First-principles data

According to GGA-PBEsol, a Zn substitutional on Al (site 3 of 3) in monoclinic ordered Ga<sub>0.5</sub>Al<sub>1.5</sub>BN<sub>3</sub> (Cm, monoclinic) (substituted fraction x = 1/9) has a lattice constant a of 10.92 Å, a cell parameter along the b axis of 2.909 Å, a c-axis lattice parameter of 7.034 Å, a mean distance between the dopant and its 4 nearest neighbours of 1.965 Å and a ΔV<sub>atom</sub>/V<sub>atom</sub> of 0.482 %. At the GGA-PBE level, a W substitutional on Zr in B33 ZrNi (Cmcm, orthorhombic) (substituted fraction x = 1/12) shows a lattice constant a of 3.283 Å, a cell parameter along the b axis of 9.906 Å, a c-axis lattice parameter of 4.059 Å, a mean distance between the dopant and its 7 nearest neighbours of 2.599 Å and a ΔV<sub>atom</sub>/V<sub>atom</sub> of -1.774 %. According to r2SCAN meta-GGA, an O substitutional on N (site 1 of 2) in orthorhombic HfZr<sub>2</sub>N<sub>3</sub> (Immm, orthorhombic) (doped with 16.7% oxygen) has a lattice constant a of 3.228 Å, a cell parameter along the b axis of 4.561 Å, a c-axis lattice parameter of 9.708 Å, a mean distance between the dopant and its 6 nearest neighbours of 2.357 Å and a ΔV<sub>atom</sub>/V<sub>atom</sub> of 0.287 %. According to GGA-PBEsol, TiCoCuAl (P4mm) has a lattice constant a of 2.806 Å, a c-axis lattice parameter of 6.429 Å, a density of 6.474 g/cm^3, a mean nearest-neighbour (NN) spacing of 2.495 Å and a minimum atomic pair distance r<sub>min</sub> of 2.471 Å. At the GGA-PBEsol level, fluorite-type PtIn<sub>2</sub> shows a lattice constant a of 6.360 Å. Experiment gives it a = 6.366 Å (cubic). According to DFT-LDA, a Cl substitutional on O (next to 1 Al and 3 Ga) in trigonal ordered AlIn<sub>0.5</sub>Ga<sub>0.5</sub>O<sub>3</sub> (P-3m1, trigonal) (doped with 5.56% chlorine) has a lattice constant a of 3.177 Å, a c-axis lattice parameter of 12.13 Å, a mean distance between the dopant and its 4 nearest neighbours of 2.360 Å and a ΔV<sub>atom</sub>/V<sub>atom</sub> of 5.983 %. According to GGA-PBEsol, a N substitutional on C (site 2 of 3) in monoclinic SnGe<sub>2</sub>C<sub>3</sub> (Cc, monoclinic) (substituted fraction x = 1/18) has a lattice constant a of 5.764 Å, a cell parameter along the b axis of 10.04 Å, a c-axis lattice parameter of 5.746 Å, a mean distance between the dopant and its 4 nearest neighbours of 2.086 Å and a ΔV<sub>atom</sub>/V<sub>atom</sub> of -0.165 %. At the GGA-PBE level, trigonal In<sub>3</sub>Ga<sub>2</sub>AlP<sub>6</sub> (P3m1, trigonal) shows a lattice constant a of 4.051 Å and a c-axis lattice parameter of 19.91 Å. At the r2SCAN meta-GGA level, hexagonal CaCuP (P6<sub>3</sub>/mmc, hexagonal) shows a lattice constant a of 4.014 Å, a c-axis lattice parameter of 7.901 Å, a density of 4.054 g/cm^3, a mean nearest-neighbour (NN) spacing of 2.560 Å and a minimum atomic pair distance r<sub>min</sub> of 2.318 Å. When it is measured, a = 4.06, c = 7.811 Å (powder XRD). According to DFT-LDA, a C substitutional on N (site 6 of 6) in trigonal In<sub>2</sub>GaN<sub>3</sub> (P3m1, trigonal) (substituted fraction x = 1/18) has a lattice constant a of 3.385 Å, a c-axis lattice parameter of 16.71 Å, a mean distance between the dopant and its 4 nearest neighbours of 2.067 Å and a ΔV<sub>atom</sub>/V<sub>atom</sub> of 0.487 %. According to PBE+D3(BJ), SnBeS2 (Cm) has a lattice constant a of 10.35 Å, a cell parameter along the b axis of 3.576 Å, a c-axis lattice parameter of 4.524 Å, a density of 4.047 g/cm^3, a mean nearest-neighbour (NN) spacing of 2.198 Å and a cell angle beta (conventional cell) of 110.0 degrees. At the GGA-PBE level, an As substitutional on Se in orthorhombic ordered Mg<sub>0.5</sub>Zn<sub>0.5</sub>S<sub>0.5</sub>Se<sub>0.5</sub> (Pmm2, orthorhombic) (doped with 12.5% arsenic) shows a lattice constant a of 3.967 Å, a cell parameter along the b axis of 4.071 Å, a c-axis lattice parameter of 5.795 Å, a mean distance between the dopant and its 4 nearest neighbours of 2.539 Å and a ΔV<sub>atom</sub>/V<sub>atom</sub> of 0.170 %. At the GGA-PBE level, tetragonal ordered Y<sub>2</sub>Mg<sub>0.5</sub>Zn<sub>0.5</sub>Se<sub>4</sub> (I-4m2, tetragonal) shows a lattice constant a of 8.209 Å and a c-axis lattice parameter of 11.60 Å. At the r2SCAN meta-GGA level, a Pb substitutional on In in rhombohedral ordered In<sub>0.5</sub>Ga<sub>0.5</sub>Sb<sub>0.5</sub>As<sub>0.5</sub> (R3m, rhombohedral) (substituted fraction x = 1/7) shows a lattice constant a of 4.351 Å, a c-axis lattice parameter of 21.52 Å, a mean distance between the dopant and its 4 nearest neighbours of 2.821 Å and a ΔV<sub>atom</sub>/V<sub>atom</sub> of 1.584 %. At the GGA-PBEsol level, Se substituting for P (site 6 of 6) in GaAl5P6 (Pm) (1 in 12) shows a lattice constant a of 6.716 Å, a cell parameter along the b axis of 3.876 Å, a c-axis lattice parameter of 9.455 Å, a mean distance between the dopant and its 4 nearest neighbours of 2.518 Å and a ΔV<sub>atom</sub>/V<sub>atom</sub> of 0.473 %. At the GGA-PBEsol level, ZnGaAlO4 (Imma) shows a lattice constant a of 5.775 Å, a cell parameter along the b axis of 5.849 Å and a c-axis lattice parameter of 8.241 Å. At the DFT-LDA level, GeSi5N8 (I-4) shows a lattice constant a of 6.468 Å and a c-axis lattice parameter of 6.514 Å. According to GGA-PBE, monoclinic TiPdSi<sub>2</sub> (P2<sub>1</sub>/m, monoclinic) has a lattice constant a of 4.914 Å, a cell parameter along the b axis of 3.544 Å, a c-axis lattice parameter of 6.981 Å, a density of 5.761 g/cm^3, a mean nearest-neighbour (NN) spacing of 2.439 Å and a cell angle beta (conventional cell) of 93.69 degrees. At the PBE+D3(BJ) level, orthorhombic NaSbSeTe (Pmn2<sub>1</sub>, orthorhombic) shows a lattice constant a of 4.237 Å, a cell parameter along the b axis of 12.44 Å, a c-axis lattice parameter of 4.246 Å, a density of 5.214 g/cm^3, a mean nearest-neighbour (NN) spacing of 2.771 Å and a mean interlayer spacing ⟨d⟩ of 12.44 Å. According to GGA-PBEsol, tetragonal ordered Mg<sub>0.5</sub>Zn<sub>0.5</sub>Te (P-4m2, tetragonal) has a lattice constant a of 4.401 Å and a c-axis lattice parameter of 6.324 Å. According to r2SCAN meta-GGA, skutterudite RhSb<sub>3</sub> has a lattice constant a of 9.309 Å, a density of 7.711 g/cm^3, a mean nearest-neighbour (NN) spacing of 2.627 Å and a minimum atomic pair distance r<sub>min</sub> of 2.627 Å. Experiment gives it a = 9.232 Å (unfilled skutterudite, powder) and a density of 7.9 g/cm³ (skutterudite, 298 K, X-ray density). According to GGA-PBE, Zn2SSe (P-4m2) (under +0.5% of biaxial strain in the (001) plane) has a lattice constant a of 3.974 Å and a c-axis lattice parameter of 5.556 Å. According to GGA-PBEsol, hexagonal Sr<sub>3</sub>AlN<sub>3</sub> (P6<sub>3</sub>/m, hexagonal) has a lattice constant a of 7.552 Å, a c-axis lattice parameter of 5.333 Å, a density of 4.184 g/cm^3, a mean nearest-neighbour (NN) spacing of 2.142 Å and an avg. distance from Al to its 3 NNs of 1.853 Å. According to r2SCAN meta-GGA, columbite TiO<sub>2</sub> has a lattice constant a of 4.545 Å, a cell parameter along the b axis of 5.513 Å and a c-axis lattice parameter of 4.894 Å. As measured, it has a = 4.531, b = 5.501, c = 4.906 Å (powder, on the paper's own axes).